{"formula": "Sr2AlNbO6", "sg": "Fm-3m", "case": "+2% biaxial strain in the (001) plane", "xc": "WC", "computed min. direct gap [eV]": 2.884}
{"formula": "Ag2CaBaTe2F2", "sg": "P4mm, #99", "case": "2 GPa", "xc": "DD-RSH-CAM", "computed min. direct gap [eV]": 2.785}
{"formula": "InGa2P2As", "sg": "I-4m2", "xc": "SCAN0", "computed min. direct gap [eV]": 2.379}
{"formula": "SiO2", "sg": "P6322, #182", "xc": "DFT-HSE06", "computed min. direct gap [eV]": 7.356, "expt.": "SiO2 (P42/mnm): optical gap 8.75 eV (single crystal, 290 K, optical absorption threshold)"}
{"formula": "LaAcCs2S3O", "sg": "Pm, #6", "xc": "DFT-HSE06", "computed min. direct gap [eV]": 3.435}
{"formula": "ScSBr", "sg": "C2/m, #12", "xc": "HSE06+D3", "computed min. direct gap [eV]": 3.857}
{"formula": "Ga5P4Sb", "sg": "R3m", "xc": "HISS+SOC", "computed min. direct gap [eV]": 0.722, "directional harmonic mean hole mass ⟨1/mh*⟩⁻¹ [m_e]": 0.205}
{"formula": "2H-WSe2", "case": "+3.6% shear deformation between [11-20] and [1-100]", "xc": "N12", "computed min. direct gap [eV]": 1.537, "expt.": "unstrained WSe2 (2H, P63/mmc): smallest direct gap 1.78 eV (single crystal, 117 K, A exciton series limit, n = 2 to 5, thickness above 200 nm, exciton absorption series)"}
{"formula": "AgBF4", "sg": "Cmcm", "xc": "DD-RSH-CAM", "computed min. direct gap [eV]": 9.963}
{"formula": "Ru2ZrSi", "sg": "Fm-3m, #225", "case": "uniaxially strained by -2% along [001]", "xc": "DFT-HSE06", "computed min. direct gap [eV]": 0.772}
{"formula": "Na2InAlSe4", "sg": "I-4", "xc": "DFT-HSE06", "computed min. direct gap [eV]": 2.979}
{"formula": "Cs2LiAlCl6", "sg": "Fm-3m", "case": "+2.25% biaxial strain in the (111) plane, other dimensions held", "xc": "TASK", "computed min. direct gap [eV]": 6.424}
{"formula": "hexagonal CdS", "xc": "DFT-PBEsol", "computed min. direct gap [eV]": 1.051, "expt.": "band gap 2.5 eV (298 K)"}
{"formula": "ThLi2Rb2O4", "sg": "C2/m, #12", "case": "biaxially strained by +1.5% in the (010) plane", "xc": "DSH", "computed min. direct gap [eV]": 6.793}
{"formula": "SnIn2CaO6", "sg": "R3, #146", "xc": "DFT-HSE06", "computed min. direct gap [eV]": 3.460}
{"formula": "chalcopyrite ZnSiAs2", "case": "3 GPa", "xc": "evGW0@PBEsol", "computed min. direct gap [eV]": 1.384, "expt.": "ZnSiAs2 (chalcopyrite, I-42d) at ambient pressure: smallest direct gap 2.13 eV (300 K, A transition, pseudodirect material)"}